Calculated properties

According to HSE06 hybrid DFT, intermetallic Ni<sub>5</sub>PdIn<sub>2</sub> in I4/mmm, No. 139 has a magnetic moment of 0.36 μ_B/atom.
According to r2SCAN+D3(BJ)-ATM, C<sub>4</sub>H<sub>3</sub>N<sub>3</sub> in Pc, No. 7 (remark: doubtful) has an effective mass of electrons of 3.59 m_0.
According to B3LYP, the niobium molybdenum oxide Nb<sub>2</sub>MoO<sub>8</sub> in Cmm2, No. 35 (lattice parameters set to V<sub>2</sub>MoO<sub>8</sub> values) has a calculated band gap of 3.09 eV.
According to rVV10, C26H34N4 in P-1 (at 3 GPa) (remark: doubtful: the cell isn't fully relaxed) has a V/N of 7.0 Å³ per atom. In the lab, C26H34N4 (P-1) at ambient pressure shows a volume of 8.30 Å³/atom (173 K, diffraction).
At the PET-OMat-S (machine-learned potential) level, LaAu2CdGa2 in P-3m1 shows a formation enthalpy of -0.55 eV atom⁻¹.
According to DFT (PBEsol), intermetallic WPt<sub>2</sub>Co in Cmcm, No. 63 has an average DOS within approximately ±0.2 eV of the Fermi level of 0.892 states/eV per atom, a spin polarization around the Fermi energy of -35.95 % and a largest on-site spin moment of 0.433 μB.
At the TM level, the zirconium niobium tungsten nitride ZrNb<sub>3</sub>WN<sub>5</sub> in Imm2, No. 44 (remark: doubtful: it includes the strain energy of another functional's geometry) shows a formation enthalpy of -1.03 eV atom⁻¹.
According to DFT (PBEsol), MnPd2Sn in Fm-3m has an average DOS within approximately ±0.2 eV of the Fermi level of 0.463 states/eV per atom, an average v<sub>F</sub> of 6.410 10⁵ m/s, a spin polarization around the Fermi energy of -19.00 %, a largest on-site spin moment of 3.839 μB, a magneto-crystalline anisotropy energy per atom (positive values indicate an easy axis) of 0.000 meV atom⁻¹ and a magnetocrystalline anisotropy energy per unit volume (positive values favor an easy axis) of 0.000 MJ/m³. In experiments on it, the ordered moment is 4.2 μB (for Mn).